Calculated properties

Formula  Space group  Case  Theory  Result  observed
Ag1 S2 Sc1  R$\bar{3}$m, #166  -  r²SCAN  density ρ 4.63 g/cm^3; E$_{hull}$ (compound itself excluded from the hull) 29 meV/atom; cohesive energy 4.60 eV atom⁻¹  -
dilithium molybdate  I$\bar{4}$, #82  -  r²SCAN  density ρ 3.11 g/cm^3; cohesive energy 5.15 eV atom⁻¹  Li2MoO4 (R-3): density = 3.03 g/cm³ (single crystal)
As3 Rb1 Zn4  R$\bar{3}$m, #166  -  r2SCAN+rVV10 with independent particles and r2SCAN+rVV10's gap  high-frequency dielectric constant ε$_∞$ in the independent-particle approximation 12.22; polarization anisotropy of the absorption onset 0.36 eV  -
CaMg2PdAg2  P-3m1  -  r²SCAN  minimum over directions of the r2SCAN phonon-limited resistivity ρ at room temperature 13.51 micro-ohm cm; ratio of the largest to the smallest principal resistivity calculated with r2SCAN 1.12; ρ$_{ph}$(77 K) from Ziman's formula with r2SCAN 3.14 micro-ohm cm; temperature coefficient of the phonon-limited resistivity at room temperature in r2SCAN 0.342 % per K; Drude relaxation time at room temperature (r2SCAN) 7.8 fs; unscreened plasma frequency ω$_p$ from the r²SCAN functional 6.68 eV  -
C6 P1 Sr2  P$\bar{3}$m1, #164  -  r2SCAN+rVV10  heat of formation -0.45 eV atom⁻¹  -
Hf2PdGe2  I4/mmm  -  r²SCAN  mean atomic volume 18.8 Å3/atom  -
H4 K4 O1  Amm2, #38  -  rev-vdW-DF2  E$_{hull}$ (compound itself excluded from the hull) 13 meV/atom  -
Nd1 O4 Pt2  I4$_1$/a, #88  -  r2SCAN+rVV10  current spin polarization P (majority minus minority) 0.0 %; r.m.s. velocity on the Fermi surface 2.78 10⁵ m/s; ρλ product 22.8 10⁻¹⁶ Ω m²; product of bulk resistivity and mean free path along the most favourable axis 15.7 10⁻¹⁶ Ω m²; ħω_p (largest principal component) 3.66 eV; largest minus smallest principal plasma frequency 3.18 eV  -
B1 Li1 P3 Rh6  P$\bar{6}$m2, #187  -  r²SCAN  heat of formation -0.67 eV atom⁻¹  -
Cu1 Mg1 N2 Ni6  Fm$\bar{3}$m, #225  -  r²SCAN  theoretical band gap 0.00 eV  -
LiBrO3·H2O  P1  -  rev-vdW-DF2  magnetization M 0.00 μB/atom  -
CaSn4  Cmmm  -  r²SCAN  magnetization M 0.00 μB/atom  -
As1 Mg1 Pd1  F$\bar{4}$3m, #216  -  r²SCAN  electrical resistivity at 300 K 24.2 micro-ohm cm  -
Cl5 Pd1 Zn1  I$\bar{4}$, #82  wavelength: 633, thickness: 10  GGA-PBE  plasma energy (minimum over polarisation directions) 0.15 eV; transparency bandwidth above the lowest plasmon energy 2.34 eV; R at 633 nm 32 %; plasmonic figure of merit −ε′/ε″ at 633 nm 0.00; CIE 1976 lightness (L*) 59; a* (+ red, − green) 3  -
Ag1 In4  P4/mcc, #124  -  r2SCAN+rVV10  theoretical band gap 0.00 eV  -
C2 K1 Ni1  P4/mmm, #123  -  r2SCAN+rVV10  mean atomic volume 21.8 Å3/atom  -
Ca1 In5 N2  P$\bar{3}$m1, #164  -  r2SCAN+rVV10, from the Fermi surface  mean plasma energy ħω_p 4.43 eV  -
RbLiCoH5  Pmmm  -  r²SCAN  mean atomic volume 11.4 Å3/atom  -
Lu1 Pd3  Pm$\bar{3}$m, #221  -  r²SCAN  density ρ 12.36 g/cm^3; cohesive energy 5.08 eV atom⁻¹; density of states at the Fermi level 0.50 per eV per atom  -
cuprous bromide  P4/nmm, #129  -  r2SCAN, of the electrons alone, at long wavelengths  index of refraction (n) 2.086; double refraction 0.185  CuBr (F-43m): refractive index = 2.116 (at 589 nm)
B2 Lu2 Na2 O10 Te1  P2$_1$/c, #14  -  r²SCAN  density ρ 5.91 g/cm^3; E$_{hull}$ (compound itself excluded from the hull) -27 meV/atom; cohesive energy 5.80 eV atom⁻¹  -
NiB  Cmcm  -  r2SCAN+rVV10  density ρ 7.35 g/cm^3; E$_{hull}$ (compound itself excluded from the hull) 1 meV/atom; cohesive energy 5.86 eV atom⁻¹; density of states at the Fermi level 0.26 per eV per atom  density = 7.17 g/cm³ (orthorhombic, theoretical density)
ThBr2Cl2  C2/m  -  HSE  theoretical band gap 4.79 eV  -
monoclinic silver(I) carbonate  -  -  r2SCAN+D4  magnetization M 0.00 μB/atom  -